At the HSE06 level, NaLiGeTeO6 (space group R3) (-2% biaxial strain in the (0001) plane) shows a computed VBM–CBM gap of 5.6 eV. According to HSE06, HfSiGe2O8 (space group P-1) (P-1 order with 67% unlike pairs) has a computed VBM–CBM gap of 4.5 eV. According to TASK, C₆HF₂N₃O₆ (space group C2) (P = 1.5 GPa) has a computed VBM–CBM gap of 3.3 eV. At the HISS level, C₁₆H₁₁ClO (space group P1) (+2.25% strain along [010], no Poisson relaxation) shows a computed VBM–CBM gap of 3.4 eV. According to RS-DDH, C34H16 (space group P21/c) has a computed VBM–CBM gap of 2.7 eV. According to HSE06, Sr₂Ga₂Bi (space group Cmmm) has a computed VBM–CBM gap of 0.0 eV. According to TASK, Sn₂TeSe₆ (space group P3̄1m) (same cell size and shape as Sn₂TeS₆) (remark: doubtful: so small a gap may close between the k-points) has a computed VBM–CBM gap of 0.1 eV. According to optB88-vdW, ZrTiSe₂Te₂ (space group P3m1) (P = 3 GPa) has a computed VBM–CBM gap of 0.0 eV. According to PBEsol, Ba₂HfSnS₆ (space group Pmn2₁) has a computed VBM–CBM gap of 1.1 eV. At the PBEsol level, 4H-Ge (space group P63/mmc) (+1% uniaxial strain along [0001]) shows a computed VBM–CBM gap of 0.0 eV. According to HISS+SOC, V₅IrSi₂ (space group P4̄m2) has a computed VBM–CBM gap of 0.0 eV. According to WC, GeSiO₄ (space group Cmmm) (same cell size and shape as SnSiO₄) has a computed VBM–CBM gap of 1.3 eV. According to HSE12s, Cd₈SeS₃Te₄ (space group Pm) has a computed VBM–CBM gap of 0.9 eV. When unstrained RhPdO2 (R-3m) is measured, the band gap is 0 eV (metallic, no gap). At the PBEsol level, RhPdO₂ delafossite (-1.6% uniaxial strain parallel to [0001]) shows a computed VBM–CBM gap of 0.0 eV. According to DD-RSH-CAM, Mg2LaTaO6 (space group R-3) (at 10 GPa) has a computed VBM–CBM gap of 7.2 eV. At the HSE06 level, Zr₂NiSi₃ (space group P6₃/mmc) shows a computed VBM–CBM gap of 0.0 eV. At the TASK level, NaBaVF₆ (space group P312) (-0.5% biaxial strain parallel to (0001)) shows a computed VBM–CBM gap of 0.8 eV. According to DSH, NaAgTlPO₄ (space group I4̄) has a computed VBM–CBM gap of 5.3 eV. At the MS0 level, Ga7P2As4Sb (space group R3m) (remark: doubtful: the gap is so narrow that the bands may be crossed or inverted) shows a computed VBM–CBM gap of 0.0 eV. At the HSE06 level, AuZn₅ (space group F4̄3m) shows a computed VBM–CBM gap of 0.0 eV. At the r2SCAN level, Zr4Nb5 (space group P-3m1) (on the lattice of Ta4Nb5) shows a computed VBM–CBM gap of 0.0 eV. At the HSE06 level, SrCa₃V₂O₈ (space group Amm2) shows a computed VBM–CBM gap of 0.0 eV. According to LDA, HfTi₄Se₁₀ (space group P3̄m1) has a computed VBM–CBM gap of 0.0 eV. At the HSE06 level, Ta2SnO6 (space group C2/c) shows a computed VBM–CBM gap of 3.1 eV. According to HSE06, KLuTe₂ (space group R3̄m) has a computed VBM–CBM gap of 2.0 eV. At the MS-PBEl level, RaFe2Bi2 (space group I4/mmm) shows a computed VBM–CBM gap of 0.0 eV. At the HSE06 level, Ba2Sr2SiGe (space group P-4m2) shows a computed VBM–CBM gap of 0.5 eV. As measured, WSi2 (hexagonal, P6222) has a band gap of 0.4 eV (film, thermal gap from intrinsic region above 800 K, metastable phase, sheet resistivity vs temperature). According to HSE06, WSi₂ (space group Pnma) (-0.8% biaxial strain parallel to (001)) has a computed VBM–CBM gap of 0.0 eV. According to HSE06, BaHg₂ (space group C2/c) (same cell size and shape as BaZn₂) has a computed VBM–CBM gap of 0.0 eV. According to evGW0@r2SCAN, MgZnSeTe (space group R3m) has a computed VBM–CBM gap of 2.1 eV. At the HSE06 level, Fe₂Co₂Pd₅Au₃ (space group Cm) shows a computed VBM–CBM gap of 0.0 eV. According to RS-DDH, ZrVSi₂O₇ (space group C2) (FM) has a computed VBM–CBM gap of 3.3 eV.